rock-salt strontium oxide, biaxial ε∥ = +2.4%, (110) plane; HSE06 hybrid DFT; calculated smallest direct gap: 4.868 eV; vs experiment: SrO (Fm-3m): smallest direct gap = 5.79 eV (at X, at an unstated temperature, by optical measurements, on a single crystal)